First-principles data

With PET-OMat-S (machine-learned potential), we obtain for In$_{3}$Y$_{3}$SeS$_{5}$ (space group Cm) (remark: doubtful: the cells may differ in a second way, such as a distortion that only some of them made, so their differences needn't come from the stated change) a volume of 27.2 Å³ per atom.

Calculations on a neutral Sc vacancy in MgSc3O (space group Pm-3m) (40-atom cell) with DFT (PBEsol) yield a density of states within about 0.4 eV of the Fermi level of 0.784 states/eV per atom.

Calculations on In$_{5}$P$_{2}$As$_{3}$ (space group C2) with DFT (r2SCAN) yield a theoretical widest gap near the Fermi level of 0.448 eV and a theoretical gap between filled and empty levels of 0.448 eV. Experiment gives In5P2As3 (alloy, F-43m) a band gap of 0.79 eV (film, 77 K, photoluminescence).

Calculations on a free-standing 2D crystal of LiH$_{2}$N (space group C2/c) (1-layer slab) with evGW0@r2SCAN (remark: doubtful) yield a theoretical band gap of 6.67 eV.

With DFT (LDA), we obtain for La$_{2}$Se$_{2}$HF (space group P$\bar{6}$m2) a theoretical widest gap near the Fermi level of 1.529 eV and a theoretical gap between filled and empty levels of 1.529 eV.

With optB88-vdW, we obtain for an intermetallic Ba$_{4}$PtAg$_{2}$(110) slab (space group C2/m) (9.0 Å thick film) a work function of 2.58 eV.

With rVV10, we obtain for a free-standing 2D crystal of CoSeBr (space group C2/m) (3L) an electron affinity of 4.94 eV.

Calculations on the O$_{F}$ defect in rubidium hexafluorozirconate (space group P$\bar{3}$m1) (substitution level 1/18) with hybrid DFT (HSE06) yield a substitution energy of 4.06 eV.